| Crystal | Space group | Theory | Remark | Formation energy [eV per atom] | experimental value |
|---|---|---|---|---|---|
| cubic AuCaLaPd | F-43m, cubic | revTPSS | - | -0.65 | - |
| hexagonal AsNaZn | P-6m2, hexagonal | HSE06 hybrid DFT | - | -0.47 | - |
| monoclinic BiCa<sub>3</sub>Ga<sub>6</sub>Sb<sub>2</sub> | C2/m, monoclinic | PET-OMat-S (machine-learned potential) | - | -0.38 | - |
| orthorhombic ordered ScAs<sub>0.75</sub>Sb<sub>0.25</sub> | Cmmm, orthorhombic | r2SCAN meta-GGA | - | -1.46 | - |
| cubic Cu<sub>3</sub>S<sub>4</sub>Sb | P-43m, cubic | HSE06 hybrid DFT | - | -0.30 | Cu3S4Sb (I-42m): formation enthalpy = -248 kJ/mol (powder, 298 K, EMF) |
| Ca2Ir2AlSi | P4mm | DFT-LDA | - | -0.80 | - |
| V3Zn | Pm-3n | r2SCAN meta-GGA | - | 0.01 | - |
| orthorhombic aluminum orthoniobate (AlNbO<sub>4</sub>) | Cmmm, orthorhombic | r2SCAN meta-GGA | - | -3.08 | - |
| AlB2-type ZrB2 | P6/mmm | HSE06 hybrid DFT | - | -1.11 | formation enthalpy = -323.6 kJ/mol (AlB2 type) |
| tetragonal ordered LiMg<sub>0.5</sub>Cd<sub>0.5</sub>P | P-4m2, tetragonal | r2SCAN meta-GGA | - | -0.74 | - |
| tetragonal AlCr<sub>6</sub>Si | P4/mmm, tetragonal | DFT (PBEsol) | doubtful | -0.06 | - |
| tetragonal AgCa<sub>2</sub>InTe<sub>4</sub> | I-42m, tetragonal | r2SCAN meta-GGA | - | -0.97 | - |
| Ca3SeSi3 | Cmmm | SevenNet-l3i5 (machine-learned potential) | - | -0.39 | - |
| tetragonal PdTa | P4/nmm, tetragonal | MS-B86bl | - | -0.39 | - |
| hexagonal BaHIO | P6<sub>3</sub>mc, hexagonal | r2SCAN meta-GGA | - | -2.09 | - |
| tetragonal Nb<sub>6</sub>PtW | I4/mmm, tetragonal | r2SCAN meta-GGA | - | -0.17 | - |